Computed values

Formula, Symmetry, Case, measured, Method, Remark, Electron affinity (EA) [eV]
CoC4N2H4Cl2, -, "neutral C vacancy in a sheet, 26-atom cell", -, r²SCAN, doubtful, 4.51
TiSnSe4, P2/c, "free-standing 2D crystal, 1 layer", -, HSE06+D3, -, 5.26
CsCaSbCl6, P312, "(11-20) surface, 10.5 Å film", -, optPBE-vdW, -, 3.73
Ag2HgSiSe3Te, Cm, "(010) surface, 8.3 Å film", -, r²SCAN, -, 4.18
Na5InS4, P21/m, "(100) surface, 13.4 Å film", -, r²SCAN, -, 2.07
MgAg2GeS4, I-4, "(100) slab, 8.5 Å film", -, r²SCAN, -, 4.52
Pb4SnSe2Te3, Imm2, "(010) slab, 12.6 Å film", -, GGA-PBEsol, -, 3.65
Hg2Zn3Se4Te, R3m, "(010) slab, 4.2 Å film", -, rev-vdW-DF2, -, 4.04
HfO2 (hafnium(IV) oxide), C2/m, "(001) slab, 8.1 Å film", HfO2 (phase not stated): electron affinity = 2.5 eV, LDA, -, 4.34
AuGaS2, Cc, "(010) surface, 4.2 Å film", -, r²SCAN, -, 3.75
CuHg2InSe4, Cm, "(010) slab, 4.2 Å film", -, PBEsol+D3, -, 3.70
Pb2CdSeTe2, C2/m, "(110) slab, 8.3 Å film", -, WC, -, 3.53
ε-InSe, P-6m2, "sheet, 3 layers", "InSe (layered, R3m): electron affinity = 4.45 eV (few layers)", HSE06@PBE, -, 4.42
Cd2SiO4 (cadmium orthosilicate), Fddd, "(001) slab, 8.9 Å film", -, HSE, -, 4.80
MnSn2O2Cl2, -, "S at the Cl position in a sheet, 1 in 10", -, HSE12, not the ground state, 5.06
HfZrSSe3, Cm, "sheet, 1 layer", -, LDA, -, 5.37
ordered GaTe0.375Se0.625, Cm, "free-standing 2D crystal, 1 layer", -, r2SCAN+rVV10, doubtful, 3.86
CdCl2 (cadmium dichloride), -, "neutral Cl vacancy in a sheet, 36-atom cell", -, GGA-PBEsol, doubtful, 4.87
K2CuNbSe4, Fddd, "(010) slab, 10.0 Å film", -, GGA-PBEsol, -, 3.70
Al3PAs2, I-4m2, "(100) slab, 6.0 Å film", -, HSE12, -, 4.94
Rb2LiRhBr6, P-3m1, "(10-10) slab, 6.3 Å film", -, GGA-PBEsol, -, 3.66
CsTlCu2Cl4, I222, "(100) slab, 18.4 Å film", -, SG4, -, 2.58
CdHg2Zn2S5, R3m, "(11-20) surface, 8.0 Å film", -, HSEsol+SOC, -, 4.23
Tl2Pb2Se3, C2/m, "(110) surface, 4.1 Å film", -, r2SCAN+SOC, -, 3.62